First-principles data

crystal; space group; system; theory; remark; WF [eV]; lab value
tetragonal MgSc2Ir intermetallic; P4/mmm, #123; (110) slab, 8.8 Å slab; TM; -; 3.6; -
tetragonal Pt3PdNi4 intermetallic; P4mm, #99; (110) slab, 7.6 Å slab; r²SCAN; doubtful; 5.1; -
tetragonal CaPdAuAg intermetallic; I-4m2, #119; (100) slab, 6.3 Å slab; HSE06; -; 3.4; -
magnesium indium arsenide (MgIn2As2); -; (10-10)-oriented slab, roughly 10 angstroms thick, using the ordered phase's crystallographic axes, outermost indium atoms replaced by thallium; BEEF-vdW; -; 4.6; -
tetragonal strontium iron rhodium arsenide (SrFeRhAs2); I-4m2, #119; (100) slab, 4.0 Å slab; r2SCAN+rVV10; -; 4.6; -
cubic CoFe intermetallic; Pm-3m, #221; (110) slab, 5.9 Å slab; PBEsol; -; 5.0; -
RuCu; -; (11-20) film, about 8 Å thick; LDA; -; 4.6; -
monoclinic yttrium palladium germanide (Y2PdGe); P2_1/m, #11; (001) slab, 14.5 Å slab; HSEsol; -; 2.5; -
Ag5Cu intermetallic; -; (010)-oriented slab, ~8 Å slab cut parallel to the {11-20} planes of the hexagonal parent structure; r²SCAN; -; 4.2; -
monoclinic ordered W0.8Mo0.2Si2 (100); C2/m, #12; 8.3 Å slab; SCAN+rVV10; -; 4.6; -
monoclinic vanadium selenide (V2Se3); Cm, #8; (010) slab, 20.6 Å slab; BEEF-vdW; -; 5.0; -
Cu2Al intermetallic; -; (001)-oriented slab, around 11 angstroms thick, outermost aluminum swapped out for tin; HSE06; -; 4.5; -
tetragonal BSi2As (110); I-42d, #122; 9.0 Å slab; LAK; -; 4.6; -
NaCl-type InSe (001); -; 14.5 Å slab; vdW-DF-cx; -; 4.4; InSe (R3m): work function = 4.5 eV ((001) face, XPS secondary-electron cutoff)
orthorhombic Y3AsS2 (100); Immm, #71; 3.9 Å slab; HSE06; -; 2.6; -
rhombohedral Ru3PtAl4 intermetallic; R-3m, #166; (11-20) slab, 10.5 Å slab; r²SCAN; -; 4.8; -